Simulation summary

Compound  Space group  System  Functional  Remark  Result  experiment
CaTiPb2O6  P4mm  on the lattice of BaTiPb2O6  r2SCAN meta-GGA  -  hole eff. mass (directional harmonic avg.) 0.857 m_e  -
Ag4PbBi  F-43m  -  WC  -  ΔE_f 0.03 eV/atom  -
RbLiPtF6  P312  -  r2SCAN meta-GGA  -  C33 48.21 GPa; C44 14.26 GPa; ν_H 0.315; longitudinal wave speed c_L in a polycrystal 3.160 km/s; transverse acoustic velocity v_T in polycrystalline form 1.643 km/s; θ_D^el 215.2 K  -
Cu2InAlS2Se2  P1  at a pressure of 6 GPa  r2SCAN meta-GGA  -  hole eff. mass (directional harmonic avg.) 0.487 m_e  -
scheelite-type yttrium orthovanadate  -  -  HSE06 hybrid DFT  doubtful  effective mass of electrons 2.91 m_e  -
Ta2Pt3S6Se4  P3m1  -  OFR2  -  DOS within ~0.4 eV of E_F 0.278 states/eV per atom  -
Sr3Al2In4  C2/m  -  r2SCAN meta-GGA  -  V/N 29.2 Å^3/atom  -
1T-hafnium diselenide  P-3m1  +4.5% [1-100] uniaxial strain, lateral dimensions fixed  r²SCAN+D3(BJ)  -  calculated electronic band gap 0.88 eV  unstrained HfSe2 (P-3m1): band gap 1.1 eV
Fe9Ge  C2/m  ferromagnetic configuration  r2SCAN meta-GGA  doubtful: it includes the strain energy of another functional's geometry  ΔE_f -0.04 eV/atom  -
Co4Ni3  I4/mmm  -  DFT (PBEsol)  -  K_0 239 GPa  -
Sr2HfVO6  P-1  -  r2SCAN meta-GGA  -  net magnetization 0.00 μ_B/atom  -
WRuCu  I4mm  (110) in-plane biaxial strain of +2%, no out-of-plane cell relaxation  vdW-DF-C09  -  DOS within ~0.2 eV of E_F 0.997 states/eV per atom; mean carrier speed at the Fermi energy 2.037 10⁵ m/s  -
ethanedinitrile  Pbca  under biaxial strain of +1% in the (001) plane  G0W0+BSE  -  electron–hole binding energy of the lowest direct excitonic state 4.048 eV; excitation energy of the lowest-lying bright excitonic state 6.490 eV; index of refraction n at a wavelength of 589 nm accounting for electron-hole attraction 1.521  C2N2 (Pbca): refractive index 1.462 (film, at 670 nm, 100 K, two-laser interferometry)
Co6Sn5Al  Cmmm  ferromagnetic configuration  r²SCAN+rVV10  -  DOS within ~0.4 eV of E_F 0.235 states/eV per atom; spin polarisation of the electronic states near the Fermi level 13.22 %; maximum local spin moment 1.020 Bohr magnetons  -
Ge5Si7C4  Pm  -  r2SCAN meta-GGA  -  shortest Si nearest-neighbour distance 1.899 Å; longest Si bond length in the first coordination shell 2.377 Å  -
SnPd2SeS2  C2/m  -  HSE06 hybrid DFT  doubtful: it relaxed to a cell whose proportions differ from the given one's by over 8%  ΔE_f -0.45 eV/atom  -
Hf4Fe3Ir  P4/mmm  -  HSE12s  -  calculated electronic band gap 0.00 eV  -
Tm3PbSi  Pm-3m  -  PET-OMat-S (machine-learned potential)  -  K_0 54 GPa  -
ScVTa2O8  P2  under biaxial strain of -3% in the (001) plane  PET-OMat-S (machine-learned potential)  -  strain energy 21.82 meV per atom; ⟨σ_∥⟩ (tension positive) -10.29 GPa  -
CsPtO6I  P312  -  r2SCAN meta-GGA  -  ΔE_f -0.86 eV/atom  -
PNO  Cc  -  MACE-MPA-0 (machine-learned potential)  -  V/N 13.3 Å^3/atom  -
Ba2MnB2O6  R-3m  -  SevenNet-l3i5 (machine-learned potential)  not the ground state  min. optical phonon freq. at Γ (imag. as negative) 20.39 cm⁻¹  -
1T-titanium diselenide  P-3m1  +1.5% strain applied along the [1-100] axis  r²SCAN+D3(BJ)  -  average lateral strain -0.371 %  -
α-lithium nitride  -  under biaxial strain of -1.2% in the (0001) plane  DFT-LDA  -  calculated electronic band gap 1.10 eV  unstrained Li3N (P6/mmm): band gap 2.2 eV (300 K)